{"formula": "rhombohedral ZnAlSbTe", "sg": "R3m, rhombohedral", "xc": "an independent-particle absorption spectrum (r2SCAN, shifted to HSE06's gap)", "theoretical height of the onset of absorption above the band gap [eV]": 0.21, "birefringence at 589 nm": 0.104, "refractive index at 589 nm": 3.34}
{"formula": "monoclinic AsSe2", "sg": "C2, monoclinic", "xc": "an independent-particle absorption spectrum (r2SCAN, shifted to HSE06's gap)", "theoretical height of the onset of absorption above the band gap [eV]": 0.14, "birefringence at 589 nm": 0.989, "refractive index at 589 nm": 3.87}
{"formula": "sulvanite copper tantalum sulfide", "xc": "an independent-particle absorption spectrum (r2SCAN, shifted to HSE06's gap)", "theoretical height of the onset of absorption above the band gap [eV]": 0.55}
{"formula": "tetragonal CaSiP2", "sg": "I-42d, tetragonal", "xc": "an independent-particle absorption spectrum (r2SCAN, shifted to HSE06's gap)", "theoretical height of the onset of absorption above the band gap [eV]": 0.80, "birefringence at 589 nm": 0.204, "refractive index at 589 nm": 3.24}
{"formula": "pseudobrookite-type cobalt dititanate", "case": "gap: HSE06, wavelength: 589, thickness: 500", "xc": "an independent-particle absorption spectrum (r2SCAN+U, shifted to HSE06's gap)", "theoretical height of the onset of absorption above the band gap [eV]": 0.40, "refractive index at 589 nm": 2.30, "birefringence at 589 nm": 0.132}
{"formula": "orthorhombic Al8GeO14", "sg": "Pmc2_1, orthorhombic", "xc": "an independent-particle absorption spectrum (r2SCAN, shifted to HSE06's gap)", "theoretical height of the onset of absorption above the band gap [eV]": 1.36, "birefringence at 589 nm": 0.002, "refractive index at 589 nm": 1.63}
{"formula": "rhombohedral Li2Mg3Si2", "sg": "R3m, rhombohedral", "case": "gap: own, wavelength: 589, thickness: 500", "xc": "r2SCAN meta-GGA", "theoretical height of the onset of absorption above the band gap [eV]": 1.00, "theoretical Kane energy of the transition across the least direct gap [eV]": 0.08, "refractive index at 589 nm": 4.54, "birefringence at 589 nm": 0.112}
{"formula": "orthorhombic perovskite calcium titanium oxide", "xc": "an independent-particle absorption spectrum (r2SCAN, shifted to HSE06's gap)", "theoretical height of the onset of absorption above the band gap [eV]": 0.05, "birefringence at 589 nm": 0.006, "refractive index at 589 nm": 2.32, "expt.": "size of the birefringence = 0.017 (perovskite, at 589 nm), refractive index = 2.33 (orthorhombic, at 589 nm)"}
{"formula": "chalcopyrite zinc silicon arsenide", "xc": "an independent-particle absorption spectrum (r2SCAN+rVV10, shifted to HSE06's gap)", "theoretical height of the onset of absorption above the band gap [eV]": 0.51, "birefringence at 589 nm": 0.100, "refractive index at 589 nm": 3.72, "expt.": "refractive index = 3.1 (experimental value quoted from a compilation)"}
{"formula": "tetragonal strontium molybdate", "xc": "an independent-particle absorption spectrum (r2SCAN, shifted to HSE06's gap)", "theoretical height of the onset of absorption above the band gap [eV]": 0.26, "birefringence at 589 nm": 0.046, "refractive index at 589 nm": 1.99, "expt.": "refractive index = 1.94 (scheelite, single crystal)"}
{"formula": "orthorhombic Na5AsS4Br2", "sg": "Amm2, orthorhombic", "xc": "an independent-particle absorption spectrum (r2SCAN, shifted to HSE06's gap)", "theoretical height of the onset of absorption above the band gap [eV]": 0.56, "birefringence at 589 nm": 0.043, "refractive index at 589 nm": 1.92}
{"formula": "cubic Cd8Te7S", "sg": "F-43m, cubic", "xc": "an independent-particle absorption spectrum (r2SCAN, shifted to HSE06's gap)", "theoretical height of the onset of absorption above the band gap [eV]": 0.03}